Calculated properties

compound & symmetry & method & result & experiment \\
\hline
In$_2$CoZr$_3$Sc$_3$ & P$\bar{6}$2m & PBEsol & enthalpy of formation -0.35 eV/atom & - \\
TaHf$_3$Sc$_8$N$_{12}$ & C2 & r²SCAN+DMFT at 600 K with no U on the anions, paramagnetic & lowest plasmon energy (DMFT, best-conducting or mean polarization) 2.29 eV & - \\
Li2CeP2 & P-3m1 & r²SCAN+rVV10 & calculated density 3.64 g/cc; ΔE vs. competing phases 14 meV/atom; crystal binding energy relative to isolated atoms 4.06 eV/atom & density 3.41 g/cm³ (anti-Ce2O2S (La2O3) type) \\
gadolinium metaborate (GdB$_3$O$_6$) & Cc & HSE06, on the structure from r²SCAN & high-frequency dielectric constant 2.43 & - \\
ordered MgTe$_{0.5}$S$_{0.5}$(110) & Pna2$_1$ & r²SCAN+rVV10 & surface formation energy 0.54 J/m^2 & - \\
SrLiSb & Pnma & HSE06 & calculated electronic band gap 1.18 eV & - \\
La3YSb4Te4 & P4mm & r²SCAN+rVV10 & mean atomic volume 30.3 Å³ per atom & - \\
FeTeO$_3$ & Pnma & r²SCAN+U & shear modulus of elasticity 45 GPa; Young's modulus E 113 GPa & - \\
NbZrC$_2$ & P6$_3$/mmc & r²SCAN & enthalpy of formation -0.78 eV/atom & - \\
Ti3Al & P63/mmc & r²SCAN & mean atomic volume 16.6 Å³ per atom & volume 16.72 Å³/atom (300 K, diffraction) \\
Ta$_3$BiO$_{10}$ & Pmm2 & r²SCAN & effective electron mass m$_n$* in the direction of lowest mass 0.47 m_0; splitting between the lowest and next conduction bands at the conduction band minimum 2.47 eV; minimum interband spacing to the next-higher band over near-edge electron states 2.45 eV; absolute CBM offset between spin channels 0.00 eV; effective hole mass m$_h$* along the direction of smallest mass 1.43 m_0; splitting between the top two valence bands at the VBM 0.02 eV & - \\
B2 rhodium aluminide(211) & - & PBEsol & surface formation energy 2.36 J/m^2 & - \\